DFT results

Compound & Symmetry & System & Functional & Remark & Result & observed \\
\hline
KLu2CuS4 & Cmcm & - & DFT (r2SCAN) & - & shear modulus G 38 GPa; elastic modulus (E) 94 GPa & - \\
hexagonal CdTe & - & fluorine interstitial defect & r2SCAN+rVV10 & may include the filling of a band & binding energy of a single interstitial F atom 1.87 eV & - \\
KAgSn$_3$ & I4mm & (110) surface & r2SCAN+rVV10 & - & work function 3.7 eV & - \\
orthorhombic MgGeN$_2$ & - & start: r²SCAN & GW (G0W0@r2SCAN) & - & calculated E$_g$ 4.7 eV & MgGeN2 (Pna21): band gap 4.28 eV (film, optical transmittance) \\
In$_{31}$RuTe$_{16}$S$_{32}$ & Cm & - & r2SCAN+rVV10 & - & crystallographic density D$_x$ 4.56 g cm⁻³; ΔE vs. competing phases 71 meV/atom; energy of cohesion 3.42 eV atom⁻¹ & - \\
Sc$_3$Ga$_5$O$_{12}$ & P$\bar{1}$ & - & DFT (r2SCAN) & - & crystallographic density D$_x$ 4.90 g cm⁻³; ΔE vs. competing phases 10 meV/atom; energy of cohesion 5.76 eV atom⁻¹ & - \\
YIrCu & Imma & (211) surface & r2SCAN+rVV10 & - & surface energy σ 1.9 J/m² & - \\
CoMoTeO6 & P21212 & - & r2SCAN+U+rVV10 & - & exfoliation energy E$_{exf}$ (dispersion term omitted) 14.9 meV/Å² & - \\
Hg$_2$Ta$_2$O$_7$ pyrochlore & - & - & hybrid DFT (HSE06) & - & calculated minimum direct energy gap 2.68 eV; calculated energy gap including spin-orbit interaction 2.00 eV; crystallographic density D$_x$ 10.12 g cm⁻³; ΔE vs. competing phases -16 meV/atom & band gap 1.8 eV (n-type electrode) \\
Mn$_8$Co & I4/mmm & - & DFT (r2SCAN) & - & average volume per atom 14 Å³ per atom & - \\
LiLaPd$_2$ & Pmmn & - & DFT (r2SCAN) & - & average volume per atom 20 Å³ per atom & - \\
Ca$_2$HgZnSe$_4$ & I$\bar{4}$2m & - & hybrid DFT (HSE06) & - & calculated E$_g$ 2.0 eV & - \\
ScFeB2 & Pnma & no spin & DFT (r2SCAN) & - & average volume per atom 10 Å³ per atom & - \\
HfZrC & Imma & (101) surface & DFT (r2SCAN) & - & surface energy σ 2.4 J/m² & - \\
SrCu$_4$Al$_2$ & I4/mcm & - & DFT (r2SCAN) & - & formation energy per atom -0.2 eV atom⁻¹ & - \\
Ca$_2$CdAs$_2$ & Cm & - & DFT (r2SCAN) & - & magnetic moment 0.0 Bohr magnetons per atom & - \\
hexagonal InGaO$_3$ & - & - & DFT (r2SCAN) & - & formation energy per atom -2.0 eV atom⁻¹ & - \\
Mo3Te4 & R-3 & - & DFT-PBEsol & - & crystallographic density D$_x$ 7.66 g cm⁻³; ΔE vs. competing phases -9 meV/atom; DOS at the Fermi level 0.50 per eV per atom & - \\
hexagonal close-packed Os & - & - & DFT (r2SCAN) & - & crystallographic density D$_x$ 22.54 g cm⁻³; energy of cohesion 8.04 eV atom⁻¹; DOS at the Fermi level 0.582 per eV per atom & density 22.57 g/cm³ (hcp, 293 K), cohesive energy 8.17 eV per atom (hcp) \\
Y5Sb4Se & Immm & - & DFT (r2SCAN) & - & crystallographic density D$_x$ 5.84 g cm⁻³; ΔE vs. competing phases 4 meV/atom; energy of cohesion 4.87 eV atom⁻¹; DOS at the Fermi level 0.22 per eV per atom & - \\
Pr$_3$Ag$_4$Sn$_4$ & Immm & - & DFT (r2SCAN) & - & average volume per atom 25 Å³ per atom & - \\
FeTeSe & P2$_1$3 & neutral selenium vacancy & r2SCAN+rVV10 & - & M$_{tot}$(with vacancy) − M$_{tot}$(pristine) 2 Bohr magnetons & - \\
MgMnTe$_2$ & P$\bar{4}$m2 & - & r2SCAN+U & - & crystallographic density D$_x$ 4.17 g cm⁻³; ΔE vs. competing phases 0 meV/atom & - \\
MgCdPo$_2$ & R3m & - & r2SCAN+rVV10 & - & average volume per atom 37 Å³ per atom & - \\
MgZn2-type Mo$_2$Ni$_3$Si & - & - & DFT (r2SCAN) & - & average volume per atom 12 Å³ per atom & - \\
SrAuO2 & C2/m & - & hybrid DFT (HSE06) & - & calculated minimum direct energy gap 2.92 eV; calculated energy gap including spin-orbit interaction 2.79 eV & - \\
CsYCdSe3 & Cmcm & - & r2SCAN+rVV10 & - & formation energy per atom -1.6 eV atom⁻¹ & - \\
TiPtAl & P63/mmc & - & RPA on RPBE's orbitals, for PBEsol's lowest face & - & RPA surface energy 1.71 J/m² & - \\
Pb2SeS & R-3m & - & r2SCAN+rVV10 & - & average volume per atom 28 Å³ per atom & - \\
Al7RuW12O48 & P1 & - & DFT (r2SCAN) & the magnetic order is undecided & magnetic moment 0.0 Bohr magnetons per atom & - \\
GdIrIn & P-62m & - & DFT (r2SCAN) & - & v$_F$ (rms) 2.87 10⁵ m/s; Drude plasma frequency for E ∥ a 2.05 eV; plasma frequency along the b axis 2.05 eV; plasma energy along the c direction 3.17 eV & - \\
SnTe & Pnma & - & r2SCAN+rVV10 & - & minimum site-exchange energy of two unlike atoms 2.02 eV & - \\